When V2AlC in R3m is calculated with PET-MAD-S 1.6 (machine-learned potential), the arithmetic mean of the Voigt and Reuss shear moduli is 128.0 GPa, the VRH-averaged elastic modulus E is 303.2 GPa, the single-crystal elastic constant C11 is 317.6 GPa, the single-crystal elastic constant C12 is 54.51 GPa, the single-crystal elastic constant C13 is 91.49 GPa and the single-crystal elastic constant C33 is 332.8 GPa. Measurements on V2AlC (211 MAX phase, P63/mmc) find a Young's modulus of 283 GPa. Measurements on V2AlC (P63/mmc) find a shear modulus of 116 GPa (polycrystal, ultrasonic speeds of sound).

When Co3NiB4 in Cm is calculated with SevenNet-l3i5 (machine-learned potential), the arithmetic mean of the Voigt and Reuss shear moduli is 99.50 GPa, the VRH-averaged elastic modulus E is 269.1 GPa, the largest normal-mode wavenumber at the simulation cell's Brillouin-zone center is 695.5 cm^-1, the excess enthalpy over a mechanical mixture of Cmcm NiB and Cmcm CoB is 18.25 meV per atom, the Poisson's ratio (Hill) is 0.352 and the polycrystalline longitudinal elastic wave velocity vl is 7.682 km s⁻¹.